formula	space group	case	experiment	theory	result
B8 magnesium telluride	-	+1.5% equibiaxial strain in (0001)	unstrained MgTe (P63mc): volume = 33.00 Å³/atom (diffraction)	PET-MAD-S 1.6 (machine-learned potential)	volume per atom 26.9 Å3/atom
tetragonal diplatinum silicide	-	-	volume = 15.49 Å³/atom (diffraction)	AM05	volume per atom 15.2 Å3/atom
hafnium titanium niobium nitride HfTiNbN3	I4mm, tetragonal	-	-	r2SCAN meta-GGA	length of lattice vector a 3.108 Å; unit-cell parameter c 13.37 Å; crystal density 9.290 g/cm3; avg. NN distance rNN 2.141 Å
Sc4InAl	P-6m2	+3% shear strain between [0001] and [1-100]	-	DFT (PBEsol)	lowest zone-center optical phonon frequency (negative if imaginary) 77.06 cm⁻¹